Simulation summary

Crystal; Space group; System; Functional; Result; expt.
Mo1 N2 Ta3; P-3m1; P-3m1 order with 25% unlike pairs; r2SCAN; energy of formation -0.7 eV/atom; -
Hf1 Pt1 Se8 Zr2; Pm; -; r2SCAN+D3(BJ); "density 6.782 g/cm³; mean distance to the nearest neighbour 2.603 Å"; -
As5 Ga3 In2; Cm; -; GFN1-xTB (tight binding); "shear modulus (Hill average) 23.95 GPa; Young's modulus (Hill average) 63.43 GPa; Poisson's ratio (Hill average) 0.324; Vickers hardness (empirical estimate) 3.617 GPa; longitudinal speed of sound in a polycrystal 4.093 km/s; transverse speed of sound in a polycrystal 2.089 km/s"; -
GaB3N3P; Amm2; -; r2SCAN; "density 2.827 g/cm³; mean distance to the nearest neighbour 1.531 Å; lattice constant a 2.561 Å; lattice constant b 7.424 Å; lattice constant c 10.82 Å; mean distance from the Ga site to its 2 nearest neighbours 1.993 Å"; -
Mg2 Pd1 Sr1; Cmcm; -; PET-OMat-S (machine-learned potential); volume 26 Å³/atom; -
Cl4 Cu4 I2 K1 Rb1; Pm; -; HSE06; mean electron mass 0.37 m_e; -
nickel(II) telluride (NiTe); I4/m; -; SevenNet-l3i5 (machine-learned potential); "elastic constant C44 27.80 GPa; Poisson's ratio (Hill average) 0.387; longitudinal speed of sound in a polycrystal 3.621 km/s; transverse speed of sound in a polycrystal 1.556 km/s; elastic Debye temperature 193.6 K"; -
Na1 Se4 Ti1; P21/c; +1% biaxial strain in the (010) plane; PBEsol; "energy relative to the unstrained cell 0.811 meV/atom; mean in-plane stress, positive in tension 0.546 GPa"; -
C16H24B2P2; P-1; -; HSE06+D3(BJ); calculated band gap 5.0 eV; -
Cu3 Ge2 O6 Zn1; P4mm; on the lattice of Ge2Sn3ZnO6; r2SCAN+rVV10; "mean distance to the nearest neighbour 1.941 Å; mean distance from the Cu site to its 4 nearest neighbours 1.902 Å"; -
Fe1 Ni4 Pd4 Pt1 V2; P1; -; PBEsol; "density of states within about 0.4 eV of the Fermi level 1.129 states/eV per atom; spin polarisation near the Fermi level 5.08 %; largest spin moment on one atom 3.214 μB"; -
Ag10 Au2 Bi1 In3; Pmmm; -; r2SCAN; calculated band gap 0.0 eV; -
calcium indium sulfide (CaIn2S4); R3m; -; TM; calculated smallest direct gap 1.162 eV; CaIn2S4 (Fd-3m): optical gap 2.03 eV (powder, direct, hydrothermal microspheres, UV-Vis DRS Tauc plot)
beta-magnesium molybdate; -; +4.5% uniaxial strain along [100]; PBEsol; volume 14 Å³/atom; unstrained MgMoO4 (C2/m): volume 13.23 Å³/atom (293 K, diffraction)
beta-molybdenum digermanide; -; -; LDA; "density of states within about 0.2 eV of the Fermi level 0.221 states/eV per atom; mean Fermi velocity 4.135 10⁵ m/s; shear modulus (Hill average) 146.6 GPa; Young's modulus (Hill average) 347.6 GPa; elastic constant C11 342.1 GPa; elastic constant C12 119.9 GPa"; -
NiSi; Pmmn; +2.4% shear strain between [100] and [001]; LDA; "density of states within about 0.2 eV of the Fermi level 0.281 states/eV per atom; mean Fermi velocity 5.880 10⁵ m/s"; -